orthorhombic Y8Si11 [Imm2], interstitial Be atom; r2SCAN meta-GGA (remark: with one Si atom pushed out of its site, with the framework broken); binding energy of one added Be atom 0.30 eV
orthorhombic Cu2CdSiSe4 [Pmn21]; r2SCAN+rVV10; shear modulus 25 GPa; Young's modulus 68 GPa
orthorhombic strontium lutetium oxide [Pnma]; an estimate of Ce³⁺'s light (PBEsol ΔSCF and a learned potential's force constants, scaled to measurement); estimated energy of Ce³⁺'s 5d-4f emission 2.42 eV
orthorhombic Gd2GaSn [Amm2]; r2SCAN meta-GGA; shear modulus 41 GPa; Young's modulus 102 GPa
tetragonal YPd5Ga2 [I4/mmm]; r2SCAN meta-GGA; shear modulus 58 GPa; Young's modulus 154 GPa
triclinic Zr15GeO32 [P1]; DFT (PBEsol); shear modulus 103 GPa; Young's modulus 266 GPa
Cu2BeSnTe4 [I-4]; r2SCAN+rVV10; density 5.96 g/cm³; energy above competing phases 15 meV/atom; cohesive energy 3.43 eV/atom
CdZrBr6 [P-31c]; r2SCAN+U, scaled to measurement; energy of Mn²⁺'s emission from r2SCAN+U 1.90 eV
rhombohedral Zr6CN3 [R3]; r2SCAN meta-GGA; density 6.79 g/cm³; energy above competing phases 86 meV/atom; cohesive energy 6.97 eV/atom; states at Fermi level 0.61 per eV per atom
KBa3Mg8(PO4)8 [P-1]; r2SCAN0; theoretical band gap 0.5 eV
tetragonal Ti2CuIn [I4/mmm]; r2SCAN+rVV10; largest atomic moment 0.88 μB; magnetisation 0.00 T; size of the spin polarisation at Fermi level 0.00 %; lead of parallel spins over the best other order -17 meV per magnetic atom
trigonal NaZr3Te6 [P-3m1]; r2SCAN+rVV10; formation energy -1.1 eV per atom
triclinic Sc2S5O13 [P-1]; the study of doping limits (r2SCAN+rVV10, against HSE06's band edges); n-type doping limit below the conduction-band bottom 1.81 eV; p-type doping limit above the valence-band top 2.08 eV
cubic La3Cu3Sb4 [I-43d]; r2SCAN meta-GGA; net magnetic moment 0.0 μB per atom
Ge3N4 [P31c]; HSE06 hybrid DFT; theoretical band gap 3.8 eV
Hf3CBi [Cmcm], (010) surface, slab: large; r2SCAN meta-GGA; adsorption energy of H by r2SCAN -1.16 eV
cubic UNi2Sn [Fm-3m]; r2SCAN meta-GGA; net magnetic moment 0.0 μB per atom
Ti6BeTe2 [P-62m]; r2SCAN meta-GGA; net magnetic moment 0.0 μB per atom
sillenite-type Bi12GeO20; r2SCAN+rVV10; volume 16 Å³ per atom [lab value: volume 15.82 Å³/atom (diffraction)]
alpha-calcium silicon nitride, B substituting for Si; the study of a defect (r2SCAN, against HSE06's band edges, with one trapped carrier's self-interaction removed); defect's formation energy in mid-gap, under the growth that favours it 1.86 eV
tetragonal Be7Cd8SnSi16As32 [I-4]; HSE06 hybrid DFT; formation energy -0.2 eV per atom
ScRhGe [Pnma], (101) surface; r2SCAN meta-GGA; surface energy 1.5 J/m²
Ni15Zn4Ge [P4/mmm]; r2SCAN meta-GGA; density 9.14 g/cm³; energy above competing phases 19 meV/atom; cohesive energy 4.11 eV/atom; states at Fermi level 0.63 per eV per atom
tetragonal RaSr3Ti4O12 [I4mm]; r2SCAN+rVV10; net magnetic moment 0.0 μB per atom
tetragonal LaPd2GaSi [P4/nmm]; r2SCAN meta-GGA; volume 19 Å³ per atom
Na2AsSe2S [C2/m]; HSE06 hybrid DFT; theoretical band gap 2.1 eV
triclinic As16S17 [P1], Zr substituting for As; the study of a defect (r2SCAN+rVV10, against HSE06's band edges); defect's formation energy in mid-gap, under the growth that favours it 2.16 eV
Sc4ZrN4 [I4/m], (001) surface; r2SCAN+rVV10; surface energy 1.6 J/m²
tetragonal Ba2S3 [I41md]; r2SCAN meta-GGA; density 4.22 g/cm³; energy above competing phases 49 meV/atom; cohesive energy 4.50 eV/atom [lab value: density 4.13 g/cm³ (single crystal, X-ray density, X-ray diffraction)]
orthorhombic Lu2TiO5 [Ama2]; HSE06 hybrid DFT; theoretical least direct gap 4.95 eV; theoretical band gap with spin-orbit coupling 4.88 eV
orthorhombic Y2Ir2Ga [Immm], elements: metals; DFT (PBEsol); energy of the cheapest swap of two unlike atoms 1.23 eV
rock salt gallium(III) nitride [Fm-3m]; r2SCAN+rVV10; density 7.43 g/cm³; energy above competing phases 445 meV/atom; cohesive energy 4.15 eV/atom [lab value: GaN (P63mc): cohesive energy 204.7 kcal/mol (298 K); GaN (wurtzite, P63mc): density 6.095 g/cm³ (300 K)]